Computed values

According to DFT-LDA, VNb2CN2 (space group I4/mmm, #139) has a mean density of states in a window of roughly ±0.2 eV centred on EF of 0.535 states/eV per atom.
At the DFT (PBEsol) level, perovskite MgCNi3 (+1% (001) biaxial strain) shows a computed energy gap of 0.00 eV. When unstrained MgCNi3 (Pm-3m) is measured, the band gap is 0 eV (a metal, no gap).
According to r2SCAN meta-GGA, wurtzite zinc sulfide (space group P63mc, #186) (+2.25% biaxial strain in (0001), no Poisson relaxation) has a ΔE vs. the undeformed cell of 10.90 meV atom⁻¹ and an average in-plane normal stress (+ tensile, − compressive) of 3.914 GPa.
According to PBEsol on HSE06 bands + SOC, ordered ZnS0.5Te0.5 (space group P-4m2, #115) (+1.2% (001) biaxial strain) has an electron mobility averaged over all directions at 300 K of 514.0 cm²/(V s), a mean μe in the strained plane at 300 K of 492.1 cm²/(V s), an electron drift mobility at 300 K, perpendicular to the strain plane of 557.8 cm²/(V s), a directionally averaged hole mobility at 300 K of 161.3 cm²/(V s), a mean μp within the strained plane at T = 300 K of 195.6 cm²/(V s) and an out-of-plane hole mobility at 300 K (normal to the strain plane) of 92.70 cm²/(V s).
According to r2SCAN meta-GGA, lutetium (Lu) (space group P63/mmc, #194) (P = 2 GPa) has a lowest ω_opt(Γ) (< 0 if imaginary) of 70.90 cm⁻¹, a ρph(300 K) in the ab plane of 68.48 uOhm cm, a phonon-induced electrical resistivity in the c direction at 300 K of 29.98 uOhm cm, an e-ph coupling constant of 0.685 and a mean free path of electrons at 300 K of 2.303 nm. Experiment gives Lu (P63/mmc) at ambient pressure a resistivity of 76.6 μΩ cm (in the basal plane, 295 K, handbook value), a resistivity of 34.7 μΩ cm (along c, 295 K, handbook value) and an electron–phonon coupling constant of 0.31.
At the PET-MAD-S 1.6 (machine-learned potential) level, half-Heusler lithium zinc nitride (P = 10 GPa) (remark: without LO-TO splitting) shows a maximum zone-center phonon frequency (no LO-TO splitting) of 534 cm⁻¹.
According to r2SCAN meta-GGA, B2 PdCu (space group Pm-3m, #221) (P = 20 GPa) has a computed energy gap of 0.00 eV. Experimentally, PdCu (Pm-3m) at ambient pressure has a band gap of 0 eV (metallic, no gap).
According to DFT-LDA, YCu2In (space group Fm-3m) (on the lattice of YAg2In) (remark: without LO-TO splitting) has a maximum zone-center phonon frequency (no LO-TO splitting) of 148 cm⁻¹.
According to Stillinger-Weber (force field), Zn2HgSSe2 (space group I-4m2, #119) has a mean atomic volume of 23.5 Å³/atom.
At the GFN1-xTB (tight binding) level, carbon (C) (space group Fd-3m, #227) (under uniaxial strain of -0.8% in the [001] direction) shows a mean atomic volume of 5.5 Å³/atom. When unstrained C (Fd-3m) is measured, the volume is 5.67 Å³/atom (313 K, diffraction).
According to DFT-LDA, D022 VAl3 (space group I4/mmm) (remark: doubtful) has a mean density of states in a window of roughly ±0.2 eV centred on EF of 0.196 states/eV per atom.
At the HSE06 hybrid DFT level, delafossite CuGaO2 (space group R-3m) (-1% biaxial strain in the (0001) plane) shows a computed minimum vertical band gap of 3.859 eV. When unstrained CuGaO2 (Pna21) is measured, the band gap is 1.47 eV (powder, diffuse reflectance absorption edge).
According to TPSS, zinc selenide (ZnSe) (space group P63/mmc, #194) (remark: doubtful: it includes the strain energy of another functional's geometry) has an energy difference ΔE with respect to the zincblende phase of 252.0 meV atom⁻¹.
At the r2SCAN meta-GGA level, rutile germanium dioxide (space group P42/mnm, #136) (+1% (001) biaxial strain) shows a ΔE vs. the undeformed cell of 2.135 meV atom⁻¹ and an average in-plane normal stress (+ tensile, − compressive) of 4.051 GPa.
According to PBEsol on HSE06 bands + SOC, ordered Ge0.5Si0.5C (space group R3m, #160) (-3.6% (11-20) biaxial strain) (remark: doubtful) has a mean μe in the strained plane at 300 K of 661.8 cm²/(V s), a directionally averaged hole mobility at 300 K of 554.9 cm²/(V s), a mean μp within the strained plane at T = 300 K of 575.8 cm²/(V s) and an out-of-plane hole mobility at 300 K (normal to the strain plane) of 513.1 cm²/(V s).
At the MS2 level, α-hafnium (P = 1.5 GPa) shows a mean atomic volume of 21.4 Å³/atom. As measured, Hf (P63/mmc) at ambient pressure has a volume of 22.35 Å³/atom (diffraction).
At the DFT (PBEsol) level, niobium indium carbide (Nb2InC) (space group P63/mmc, #194) (fixed Nb2AlC cell) shows a ρph(300 K) in the ab plane of 13.83 uOhm cm, a phonon-induced electrical resistivity in the c direction at 300 K of 29.14 uOhm cm, an e-ph coupling constant of 0.300 and a mean free path of electrons at 300 K of 8.800 nm.
According to r2SCAN meta-GGA, TiMo2 (space group P-3m1, #164) has a lowest ω_opt(Γ) (< 0 if imaginary) of 184.0 cm⁻¹, a ρph(300 K) in the ab plane of 16.66 uOhm cm, a phonon-induced electrical resistivity in the c direction at 300 K of 15.88 uOhm cm, an e-ph coupling constant of 0.525 and a mean free path of electrons at 300 K of 4.797 nm.
At the PET-MAD-S 1.6 (machine-learned potential) level, NbTiN2 (space group P4/nmm) shows a bulk modulus B of 279 GPa.
At the SCAN level, MgGeO2 (space group R-3m, #166) shows a computed energy gap of 1.16 eV.
At the PET-OMat-S (machine-learned potential) level, spinel cadmium aluminate shows an average κL at 300 K of 8.855 W/(m K) and an average κL at 300 K (isotopically pure) of 8.957 W/(m K).
At the SCAN level, CdZnS2 (space group P-4m2) (+2.4% biaxial strain in the (001) plane, other dimensions held) shows a ΔE vs. the undeformed cell of 10.36 meV atom⁻¹ and an average in-plane normal stress (+ tensile, − compressive) of 3.229 GPa.
At the LDA (VWN) level, NbMo3 (space group P2/m) shows a mean density of states in a window of roughly ±0.2 eV centred on EF of 0.503 states/eV per atom and a mean Fermi velocity ⟨vF⟩ of 7.322 10⁵ m/s.
At the HSE06@PBE level, rock-salt SrTe (space group Fm-3m) (at 4 GPa) shows a computed energy gap of 2.11 eV. In the lab, SrTe (Fm-3m) at ambient pressure shows a smallest direct gap of 3.6 eV (optical spectroscopy).